RhPtAl$_2$ (C2/m, No. 12) / DFT (r2SCAN) / calculated band gap 0.00 eV
Pt$_6$Au$_5$Zn (P$\bar{6}$m2, No. 187), ε$_{biax}$ = +1.6% in the (10$\bar{1}$0) plane / DFT (PBEsol) / length of lattice vector c 28.47 Å / mass per unit volume 19.25 g/cm³ / mean nearest-neighbour distance 2.731 Å / shortest Pt–X distance (X in the first shell) 2.624 Å / longest Pt–neighbour distance in the first coordination sphere 2.951 Å / strain along the (10$\bar{1}$0) plane normal -1.430 %
RuV$_2$NbO$_8$ (Cm, No. 8), uniaxially strained by +2.25% along [001] / DFT (PBEsol) / a-axis lattice constant 12.08 Å / lattice parameter b 3.847 Å / length of lattice vector c 6.548 Å / mass per unit volume 4.855 g/cm³ / mean nearest-neighbour distance 1.833 Å / shortest Nb–X distance (X in the first shell) 1.794 Å
CdF2 (P42/mnm) / GW (G0W0@PBE) / calculated band gap 5.50 eV [experiment: CdF2 (Fm-3m): band gap 8.0 eV (approximate value)]
Cd$_3$Se$_2$Te (Cmc2$_1$, No. 36) / PET-OMAD-S+D3(BJ) (machine-learned potential) (remark: without LO-TO splitting) / top zone-centre optical mode 200 cm⁻¹
SrPd$_2$Sb$_2$ (P4/nmm, No. 129) / LAK / mean density of states in a window of roughly ±0.2 eV centred on E$_F$ 0.433 states/eV per atom
Fe5Co3Pd2 (P4/mmm) / DFT (r2SCAN) / total magnetic moment per atom 2.06 Bohr magnetons per atom
tetragonal SnF$_2$, uniaxially strained by +1.5% along [001] / PET-OMat-S (machine-learned potential) / atomic volume 19.6 Å^3/atom [experiment: unstrained SnF2 (P212121): volume 18.11 Å³/atom (diffraction)]
InGa2Al3Sb6 (Cm) / DFT (PBEsol) / electron effective mass 0.04 mₑ
InGa2AlO6 (R3), +2.4% biaxial strain in the (0001) plane, other dimensions held / DFT (PBEsol) / energy relative to the unstrained structure 17.52 meV per atom / avg. in-plane stress (+ = tension) 11.38 GPa
Ag, uniaxially strained by -3% along [110] / DFT (PBEsol) (remark: doubtful) / energy relative to the unstrained structure 5.421 meV per atom
Cr2PtO5 (Cmcm) / PBE+U / largest single-site spin moment (m$_{max}$) 2.910 Bohr magnetons